Computed values

When Fe$_5$BSi$_2$ [I4/mcm, #140] is calculated with PBE, the magnetic moment per atom is 1.04 μB/atom. When MnCoNi2 [Pmmm] (-1.6% biaxial strain in the (001) plane) is calculated with PBE (remark: not the ground state), the magnetic moment per atom is 1.50 μB/atom. We ran PBEsol on Fe$_2$PtNi [Pmmm, #47] (+2% biaxial strain in the (001) plane) and found that its magnetic moment per atom is 1.62 μB/atom. When crednerite CuMnO$_2$ (-0.75% uniaxial strain along [010]) is calculated with PBE (remark: doubtful: the smearing may have much effect on the result), the magnetic moment per atom is 1.00 μB/atom. We ran PBE on Mg$_3$Cu$_4$O$_7$ [R3m, #160] and found that its magnetic moment per atom is 0.07 μB/atom. When CdCuO$_2$ [R3m, #160] is calculated with PBE, the magnetic moment per atom is 0.13 μB/atom. When cobalt monosilicide [Pnma, #62] is calculated with PBE, the magnetic moment per atom is 0.13 μB/atom. When CoNiSi [P6$_3$/mmc, #194] is calculated with revPBE, the magnetic moment per atom is 0.12 μB/atom. When Cd$_2$Mn$_2$O$_7$ [Fd$\bar{3}$m, #227] is calculated with PBEsol, the magnetic moment per atom is 0.36 μB/atom. When Fe0.5Pd0.5 (alloy, Fm-3m) at ambient pressure is measured, the saturation moment per atom is 1.604 μB. We ran r2SCAN on iron palladium [Pm$\bar{3}$m, #221] (at 4.5 GPa) (remark: not the ground state) and found that its magnetic moment per atom is 1.76 μB/atom. When MgNi3O4 [R-3m] is calculated with WC, the magnetic moment per atom is 0.00 μB/atom. We ran PBE on BaFe$_{12}$B$_6$ [R$\bar{3}$m, #166] and found that its magnetic moment per atom is 1.08 μB/atom.